Computed values

Formula  Space group  System  experiment  Functional  Remark  Result
trigonal Sn4S5Se3  P3m1  free-standing 2D crystal, 1 layer thick  -  MACE-MPA-0+D3(BJ) (machine-learned potential)  -  enthalpy of formation -0.40 eV per atom
LiZnN  F-43m  -  formation enthalpy = -137 kJ/mol (powder, high-temperature oxide melt drop solution calorimetry)  RPBE+D3  doubtful: it includes the strain energy of another functional's geometry  enthalpy of formation -0.31 eV per atom
orthorhombic Sc6Ga2AlInN10  Amm2  -  -  PBEsol  -  mixing enthalpy with respect to I4mm Sc3GaAlN5 and I4mm Sc3GaInN5 8.493 meV per atom
PdSeO3  P21/m  sheet, 1 layer  -  LAK  doubtful: it includes the strain energy of another functional's geometry  enthalpy of formation -0.76 eV per atom
CaCo2As2  I4/mmm  -  -  PET-OMat-S (machine-learned potential)  -  enthalpy of formation -0.60 eV per atom
trigonal YScInN3  P3m1  -  -  PBEsol  doubtful: it includes the strain energy of another functional's geometry  enthalpy of formation -1.24 eV per atom
CsTlF3  Fm-3m  -  -  PBE  -  volume 23.2 Å³/atom
geversite (platinum diantimonide)  -  (111) slab, 7.5 Å slab  -  PBEsol  doubtful: the cell's symmetry or starting geometry may have kept it from a lower structure  density of states within about 0.4 eV of the Fermi energy 0.661 states/eV per atom
Ti2NbAl9  C2/m  Sn substituting for Al (site 1 of 4), 1 in 18  -  r²SCAN  -  substitution energy 0.84 eV
orthorhombic CoNiAl2  Pmc21  -  -  PBEsol  -  volume 11.8 Å³/atom
orthorhombic SnGeSi2O8  Imm2  neutral vacancy on the O sublattice (site 3 of 4), 36-site supercell  -  PBE  -  calculated largest spacing between adjacent energy levels near the Fermi level 1.967 eV; calculated gap between the highest occupied and lowest unoccupied levels 1.967 eV
defect chalcopyrite cadmium gallium telluride  -  neutral Te-on-Ga antisite defect (site 2 of 2), 35-site supercell  -  PBE  -  calculated largest spacing between adjacent energy levels near the Fermi level 0.508 eV; calculated gap between the highest occupied and lowest unoccupied levels 0.091 eV
rhombohedral In2ScGaO6  R3  substitutional Cd on the Ga site, on 1 of 4 sublattice sites  -  PBE  -  net spin magnetization integrated over the cell 1 μ_B; max. atomic spin moment m_s 0.100 μ_B
Rb2CdI3Cl  Immm  -  -  PBEsol  -  crystal density 4.175 g/cc; mean nearest-neighbor separation 3.044 Å; unit-cell parameter a 5.271 Å; b-axis lattice constant 5.817 Å; c-axis lattice parameter 18.15 Å; mean Cl NN distance 2.636 Å
cubic MgLuYAl(110) surface  F-43m  7.6 Å slab  -  PBE  -  density of states within about 0.2 eV of the Fermi energy 0.714 states/eV per atom
Ca6N2AsP  Pmn21  -  -  mBJ  -  calculated E_g 1.82 eV